According to r2SCAN+rVV10, Cu13Ti5Se16 in Fmm2 has a calculated band-gap energy of 0.67 eV.
According to r2SCAN, FeRbSe2 in C2/c has a calculated band-gap energy of 1.13 eV.
At the RPBE level, CuNiO5P in C2/m (compare: mixture) shows a V_0 (RPBE) of 12.17 Å³ per atom, a RPBE enthalpy of formation ΔH_f at 0 K of -1.157 eV atom⁻¹ and a highest RPBE on-site magnetic moment of 0.86 μ_B.
According to r2SCAN, CrAlSi in P3212 has a shear modulus of 111 GPa and a Young's modulus of 273 GPa.
According to HSE06, TaHgKTe4 in I222 has a calculated min. direct gap of 2.16 eV.
At the r2SCAN level, InNa5O4 in Pmmn shows a theoretical density of 3.21 g/cm³, an energy relative to competing phases of 6 meV per atom and a cohesion energy of 3.48 eV atom⁻¹.
According to DD-r2SCANH with spin-orbit coupling, BeCs2F4 in Pnma has an excess of the smallest direct bandgap over the fundamental bandgap at the DD-r2SCANH level of 0.08 eV.
When TiYO3 (Pnma) is measured, the bulk modulus is 163 GPa (orthorhombic perovskite (GdFeO3 type), 295 K, synchrotron powder XRD in diamond-anvil cell). According to PBE, perovskite TiYO3 has a bulk modulus B_0 of 183 GPa.
At the r2SCAN level, Au4LaNaO8 in I-4 shows a net spin moment of 0.00 Bohr magnetons per atom.
At the r2SCAN level, AgMn2LiSb2 in P4_222 shows a calculated band-gap energy of 0.71 eV.
At the r2SCAN level, Sr7Sb4 in C2/m shows a volume of 38.9 Å³ per atom.
According to HSE06, Li5NaO3 in Amm2 has a calculated min. direct gap of 5.56 eV.